{"compound": "CoGeMgO4", "space_group": "Imma, no. 74", "system": "+1% equibiaxial strain in (010)", "method": "LDA", "maximum site-projected spin moment [Bohr magnetons]": 2.489}
{"compound": "Fe12P7Y2", "space_group": "P-3, no. 147", "method": "PBE", "ΔEf [eV per atom]": -0.69}
{"compound": "C2TaW", "space_group": "P4/mmm, no. 123", "system": "-1.2% equibiaxial strain in (001)", "method": "r2SCAN", "remark": "doubtful", "strain-induced change in total energy [meV per atom]": 8.980}
{"compound": "Pb3TiZr2O9", "space_group": "Cmmm", "method": "PBEsol", "CBM effective mass [mₑ]": 0.53}
{"compound": "O6SiSnZn2", "space_group": "R3, no. 146", "method": "PBE+D3(BJ)", "computed minimum direct band gap [eV]": 2.465}
{"compound": "PtS4Ti", "space_group": "P2/m, no. 10", "method": "TASK", "computed minimum direct band gap [eV]": 0.749}
{"compound": "Mn2Sb", "space_group": "P4/nmm, no. 129", "system": "non-spin-polarized", "method": "PBEsol", "a-axis length [Å]": 3.855, "c [Å]": 5.840, "crystallographic density Dx [g/cc]": 8.866, "average distance from each atom to its closest neighbor [Å]": 2.421, "lab value": "Mn2Sb (tetragonal, P4/nmm): a = 4.088 Å, density 7 g/cm³ (298 K)"}
{"compound": "CdMnSe2", "space_group": "R-3m, no. 166", "system": "-2.4% equibiaxial strain in (0001)", "method": "MACE-MPA-0 (machine-learned potential)", "V/N [Å^3/atom]": 21.6}
{"compound": "BeCdClN", "space_group": "P3m1, no. 156", "system": "at 10 gigapascals", "method": "HSE06@PBE", "computed minimum direct band gap [eV]": 1.635}
{"compound": "Ga6N5P", "space_group": "P-6m2, no. 187", "method": "PBE+D3(BJ)", "crystallographic density Dx [g/cc]": 4.251, "average distance from each atom to its closest neighbor [Å]": 1.936, "a-axis length [Å]": 3.354, "c [Å]": 20.83, "avg. NN distance at the Ga site (3 neighbors) [Å]": 1.936}
{"compound": "O8SiSn3", "space_group": "Pmmm, no. 47", "system": "-1% equibiaxial strain in (010)", "method": "PBE", "CBM effective mass [mₑ]": 0.21}
{"compound": "CLi", "space_group": "Immm, no. 71", "system": "+1% equibiaxial strain in (010)", "method": "GLLB-SC", "remark": "doubtful: the differences between the cells may be largely numerical noise or rounding", "CBM effective mass [mₑ]": 0.76}
{"compound": "epsilon-Fe", "system": "uniaxial strain ε = +1.5% along [11-20]", "method": "PBE", "remark": "doubtful", "c [Å]": 3.875, "crystallographic density Dx [g/cc]": 9.047, "average distance from each atom to its closest neighbor [Å]": 2.403, "minimum first-shell distance around Fe [Å]": 2.403, "d_max from Fe to its first coordination shell [Å]": 2.495, "avg. transverse strain εT [%]": -0.328, "lab value": "unstrained Fe (phase not stated): density 7.9 g/cm³ (100 K)"}
{"compound": "MgO2Zn", "space_group": "P3m1, no. 156", "method": "PBE+D3(BJ)", "computed minimum direct band gap [eV]": 1.814, "lab value": "MgO2Zn (alloy, P63mc): band gap 4.5 eV (film)"}
{"compound": "Bi8Te9", "space_group": "R-3m, no. 166", "method": "PET-MAD-S 1.6+D3(BJ) (machine-learned potential)", "V/N [Å^3/atom]": 34.9, "lab value": "volume 34.02 Å³/atom (diffraction)"}
{"compound": "AgCoMo6", "space_group": "Pm-3, no. 200", "system": "+0.8% equibiaxial strain in (001)", "method": "SevenNet-l3i5 (machine-learned potential)", "strain-induced change in total energy [meV per atom]": 2.572, "mean in-plane stress (negative in compression) [GPa]": 3.285}